monoclinic C6 Nb2 Ta5 W1 in Pm, monoclinic / PET-OMat-S (machine-learned potential) / average volume per atom: 12 Å³ per atom
Gd8O8Se3S in P-3m1 / SevenNet-l3i5 (machine-learned potential) / elastic-constant Debye temperature T$_D$: 323.1 K
calcite-type gallium borate, neutral Ga-site vacancy (VGa), 40 atoms per supercell / GGA-PBEsol / total spin moment per cell: 3 Bohr magnetons / maximum atom-resolved spin moment: 0.191 Bohr magnetons
tetragonal Co6 Mn1 Pt1 in P4/mmm, tetragonal / PET-OMat-S (machine-learned potential) / polycrystalline shear modulus in the Voigt-Reuss-Hill approximation: 87.46 GPa / E$_{VRH}$: 190.8 GPa / elastic stiffness coefficient c$_{11}$: 153.7 GPa / elastic stiffness coefficient c$_{12}$: 59.14 GPa / elastic stiffness coefficient c$_{13}$: 37.11 GPa / elastic stiffness coefficient c$_{33}$: 131.5 GPa
cubic Ni1 Ti2 in Fm$\bar{3}$m, cubic / AM05 / near-Fermi-level density of states (DOS, window half-width ≈ 0.4 eV): 1.594 states/eV per atom
AuSn2 in Pbca / GGA-PBE / average volume per atom: 25 Å³ per atom [experimental value: volume = 23.72 Å³/atom (diffraction)]
zinc blende boron phosphide(110), 4.8 Å thick / GGA-PBE / γ$_{surf}$: 2.0 J m-2
ScGaO3 in Cm, Hg substituting for Sc (6-fold site), 1 in 6 / GGA-PBE / energy of substitution: 9.0 eV
chalcopyrite CdSiAs2 in I-42d, (110) surface, 4.2 Å film / GGA-PBEsol / E$_{vac}$ − E$_{VBM}$: 5.4 eV
orthorhombic zinc germanium nitride(100) in Pna2$_1$, orthorhombic, 8.2 Å thick / GGA-PBEsol / CBM depth below vacuum: 4.5 eV
YTaO4 in P21, N substituting for O (next to 3 O, 2 Ta and 2 Y), 1 in 16 / GGA-PBEsol / lattice parameter along the a axis: 5.115 angstrom / cell length b: 5.201 angstrom / c-axis length: 5.389 angstrom / avg. dopant–NN distance (7 neighbors): 2.335 angstrom / per-atom volume change ΔV/V$_0$: 1.123 %
tetragonal ordered Ta$_{0.5}$Nb$_{0.5}$C(110) in P4/mmm, tetragonal, 6.7 Å thick / GGA-PBEsol / average nearest-neighbor distance: 2.154 angstrom / height difference between the highest and lowest nuclei in the film: 4.648 angstrom / shortest interatomic distance: 2.074 angstrom